Calculated properties

DFT-PBEsol run on Fe6CoPt (No. 123) (remark: without LO-TO splitting) finished: highest optical phonon frequency at Γ = 297 cm-1
DFT (LDA) run on NbAs (niobium arsenide) (No. 225) finished: N(E) within ~0.2 eV of EF = 0.927 states/eV per atom
r2SCAN+rVV10 run on Si (silicon) finished: average volume per atom = 20.0 Å^3/atom; vs experiment: volume = 20.02 Å³/atom (298 K, diffraction)
PET-OMat-S (machine-learned potential) run on Sr2NiMoO6 (strontium nickel molybdate) (No. 225), [001]–[110] shear strain: +1.5% finished: ΔE vs. the undeformed cell = -5.980 meV per atom, shear stress τ = 1.200 GPa
rev-vdW-DF2 run on MgSn3O4 (No. 99) finished: volumetric mass density = 5.148 g/cm^3, average nearest-neighbour interatomic distance = 2.147 angstrom, a-axis lattice constant = 3.870 angstrom, lattice parameter c = 9.574 angstrom, ⟨d⟩ from the Mg site to its 4 NNs = 1.987 angstrom
MACE-MPA-0 (machine-learned potential) run on ordered Sn1.5Ge1.5N4 (No. 44) finished: ΔEf = 0.10 eV atom⁻¹
GLLB-SC run on Cd3SSe2 (No. 146) finished: orientationally averaged effective hole mass (harmonic average) = 0.322 m0
DFT-PBEsol run on SrSc2ZrO6 (No. 155) finished: ΔEf = -3.33 eV atom⁻¹
PET-OMat-S (machine-learned potential) run on GdPd (No. 63), under uniaxial strain of -0.5% in the [010] direction finished: average volume per atom = 23.4 Å^3/atom; vs experiment: unstrained GdPd (Cmcm): volume = 22.41 Å³/atom (diffraction)
DFT-PBE run on Fe3Co2Ni (No. 65), ε_biax = +3% in the (001) plane, all other strains zero finished: net magnetic moment μ = 2.11 μ_B/atom
PBE0@PBE run on Na2TaNbO6 (No. 123), ε_biax = -4.5% in the (001) plane, all other strains zero finished: computed band-gap energy = 4.47 eV
DFT-PBE run on YPt2Ga2 (No. 139), (110) biaxial strain, ε = -1.5% finished: a-axis lattice constant = 4.180 angstrom, lattice parameter c = 10.60 angstrom, volumetric mass density = 11.10 g/cm^3, average nearest-neighbour interatomic distance = 2.628 angstrom, minimum distance from Y to its nearest neighbors = 3.141 angstrom, maximum first-shell bond length around yttrium = 3.376 angstrom
PBE0@PBE run on SnGeSiO6 (No. 3) finished: computed Eg (direct) = 5.321 eV
optB88-vdW run on Bi2Sb2STe5, freestanding sheet (remark: doubtful) finished: VBM depth below vacuum = 5.75 eV
PET-OMat-S (machine-learned potential) run on InGa2N3 (No. 156) finished: average volume per atom = 13.2 Å^3/atom
PET-OMat-S (machine-learned potential) run on Hf4ZrTa5Si6 (No. 143), (0001) biaxial strain, ε = +1.2% finished: average volume per atom = 17.7 Å^3/atom
DFT-PBE run on B3N2P (Imm2), +1.6% uniaxial strain along [100], other dimensions held finished: computed Eg (direct) = 0.966 eV
DFT-PBE run on ordered Ga0.6Al0.4Sb (No. 160), (0001) biaxial strain, ε = +4.5% finished: perpendicular strain ε⊥ along the (0001) normal = -2.004 %
PET-OMAD-S (machine-learned potential) run on In5AlSb6 (No. 156) finished: ΔEf = -0.07 eV atom⁻¹
PBE+D3(BJ) run on Ag2HgGeS4 (No. 82) finished: average electron effective mass = 0.07 m0
PET-OMat-S (machine-learned potential) run on ZrSe (No. 194) finished: average volume per atom = 20.0 Å^3/atom
DFT-HSE06 run on LiMn2Te4 (No. 227) finished: computed band-gap energy = 0.00 eV
DFT-r2SCAN run on RuSTe (Cm) finished: N(E) within ~0.2 eV of EF = 0.538 states/eV per atom
DFT-r2SCAN run on AgInCl4 (C2/m), -1.5% biaxial strain in the (100) plane finished: computed Eg (direct) = 2.348 eV